Simulation summary

Q: What does GGA-PBEsol give for Ca7Ga3N2 (space group Cmmm, orthorhombic)?
A: The bulk modulus is 48 GPa.

Task: estimate the r²SCAN result for Sr3PdSb2 (space group Pnma).
Answer: bulk modulus 39 GPa

Q: What does r²SCAN give for AgMgGaTe3 (space group I-42d)?
A: The bulk modulus is 42 GPa.

Task: estimate the r2SCAN+rVV10 result for BCuHg2Se4 (space group I-42m, tetragonal).
Answer: bulk modulus 69 GPa

Task: estimate the r²SCAN result for Sc5Sn4 (space group Pnma, orthorhombic).
Answer: bulk modulus 70 GPa

Measurements on SrGeO3 (Pm-3m) find a bulk modulus of 194 GPa (powder X-ray diffraction in a diamond anvil cell).
Task: estimate the r²SCAN result for SrGeO3 (space group P-1).
Answer: bulk modulus 72 GPa

Task: estimate the r²SCAN result for Co5Fe4Ge (space group C2/m, monoclinic).
Answer: bulk modulus 199 GPa

Q: What does r²SCAN give for Mg5N8Ta3 (space group R-3m, rhombohedral)?
A: The bulk modulus is 212 GPa.

In experiments on BPO4 (I-4), the bulk modulus is 56 GPa (powder, high-pressure X-ray diffraction).
Q: What does r2SCAN+rVV10 give for berlinite-type boron orthophosphate?
A: The bulk modulus is 101 GPa.

Task: estimate the r2SCAN+U result for Ti7VF24 (space group P-1).
Answer: bulk modulus 15 GPa

Task: estimate the r²SCAN result for Hf3O8Zr (space group P1, triclinic).
Answer: bulk modulus 218 GPa

Task: estimate the r²SCAN result for N2ScTi2 (space group C2/m, monoclinic).
Answer: bulk modulus 180 GPa

Task: estimate the r2SCAN+rVV10 result for Ba3O9Y4 (space group R-3, rhombohedral).
Answer: bulk modulus 116 GPa

Task: estimate the r²SCAN result for Li7O6Ta (space group P1, triclinic).
Answer: bulk modulus 100 GPa

Q: What does r2SCAN+rVV10 give for hexagonal RuScSi?
A: The bulk modulus is 173 GPa.

Task: estimate the r²SCAN result for C8IrNb15 (space group Cm, monoclinic).
Answer: bulk modulus 233 GPa

Task: estimate the r²SCAN result for Mn9Co8CdAl18 (space group C2/m).
Answer: bulk modulus 104 GPa

Task: estimate the r2SCAN+U result for Cu23MnO24 (space group P-1, triclinic).
Answer: bulk modulus 131 GPa

Task: estimate the r2SCAN+rVV10 result for HfN2Zr3 (space group P-3m1, trigonal).
Answer: bulk modulus 167 GPa

Q: What does r2SCAN+rVV10 give for lithium indium disulfide (space group Pna2_1, orthorhombic)?
A: The bulk modulus is 42 GPa.

Task: estimate the r²SCAN result for As2Rh3Th (space group C2/m, monoclinic).
Answer: bulk modulus 179 GPa

Task: estimate the r2SCAN+rVV10 result for CrCd4In7Sn4As16 (space group I-4).
Answer: bulk modulus 59 GPa

Q: What does r2SCAN+rVV10 give for AgInMg2Se4 (space group Pmn2_1, orthorhombic)?
A: The bulk modulus is 52 GPa.

Task: estimate the r²SCAN result for Ca5Ge3O11 (space group P-1, triclinic).
Answer: bulk modulus 81 GPa